Computed values

Formula, Space group, System, Method, Remark, Result, measured
ordered W0.25Mo0.75S2, Imm2, -1% biaxial strain in the (010) plane, optB88-vdW, -, energy relative to the unstrained structure 3.103 meV per atom; average in-plane stress (tensile positive) -2.715 GPa, -
ordered CdS0.5Te0.5, R3m, at 1.5 GPa, Stillinger-Weber (force field), -, V/N 28 A^3/atom, -
KO4I, I4_1/a, -, PW91, -, computed lowest direct bandgap 1.848 eV, -
Sc3Ga2AlN6, P3m1, +3% biaxial strain in the (0001) plane, DFT (PBE), -, electron band mass 0.25 m_0, -
In8Te2Se5S, -, two-dimensional crystal, HSE06@PBE, -, computed lowest direct bandgap 2.240 eV, -
LiSbSe2, Cm, -, DFT (PBE), -, maximum zone-centre vibrational frequency of the computational cell 225.0 cm-1, -
TaNb2AsO10, Pm, -, vdW-DF-C09, -, V/N 13 A^3/atom, -
AsSI, Pnma, -2% biaxial strain in the (001) plane, PET-OMat-S+D3(BJ) (machine-learned potential), -, energy relative to the unstrained structure 4.073 meV per atom; average in-plane stress (tensile positive) -1.180 GPa, -
Hf2TiSiO8, I-4m2, -, DFT (PBEsol), -, mh* (harmonic average over directions) 5.117 m_0, -
ZnHfO3, R3c, -, DFT (PBE), -, computed bandgap 3.6 eV, -
Sr2NiCoO6, P4/mmm, -1.2% biaxial strain in the (100) plane, PET-OMat-S (machine-learned potential), -, energy relative to the unstrained structure 2.470 meV per atom; average in-plane stress (tensile positive) -2.863 GPa, -
Zr2SiN4, Pm, -, PET-OMAD-S (machine-learned potential), -, V/N 15 A^3/atom, -
CoZrNb2O8, P2, -, PBE+U, -, V/N 12 A^3/atom, -
monoclinic hafnium(IV) oxide, P2_1/c, +1.6% uniaxial strain along [010], PET-MAD-S 1.6 (machine-learned potential), -, V/N 12 A^3/atom, unstrained HfO2 (P21/c): volume = 11.53 Å³/atom (diffraction)
Ba2SrTi3O9, P4mm, -1.2% biaxial strain in the (001) plane, DFT (PBEsol), -, mh* (harmonic average over directions) 1.176 m_0; energy relative to the unstrained structure 3.642 meV per atom; average in-plane stress (tensile positive) -3.792 GPa, -
ordered Mg0.375Zn0.625O, Pm, +1% uniaxial strain along [001], DFT-LDA, -, electron band mass 0.24 m_0, -
NiAs-type molybdenum mononitride, -, -1.5% uniaxial strain along [1-100], DFT (PBE), -, wavenumber of the lowest-lying optical phonon at the Brillouin zone centre (negative if imaginary) 145.9 cm-1, -
ordered Si2.5Ge0.5N4, Pm, -3% biaxial strain in the (001) plane, PET-MAD-S 1.6 (machine-learned potential), -, energy relative to the unstrained structure 28.29 meV per atom; average in-plane stress (tensile positive) -14.56 GPa, -
EuZnS2, R-3m, -, DFT (PBE), -, mean carrier speed at the Fermi energy 1.370 10⁵ m/s; maximum atom-resolved spin moment 6.594 μ_B, -
DyBi2O4F, P4/mmm, -, SevenNet-l3i5 (machine-learned potential), -, V/N 16 A^3/atom, -
CaMnFeP2, I-4m2, -, SevenNet-0 (machine-learned potential), -, E_form -0.8 eV atom⁻¹, -
Ag2GaAlO4, P-3m1, -, hybrid DFT (HSE06), -, computed bandgap 2.5 eV, -
tetragonal barium metatitanate, P4mm, -, DFT (PBEsol), without LO-TO splitting, highest phonon wavenumber at q = 0 (without LO–TO splitting) 515 cm-1, "highest zone-centre phonon = 519 cm⁻¹ (polycrystal, Raman)"
Cd3HgZn2Se6, Cm, on the lattice of Cd3HgZn2S6, HSE06@PBE, -, computed bandgap 1.5 eV, -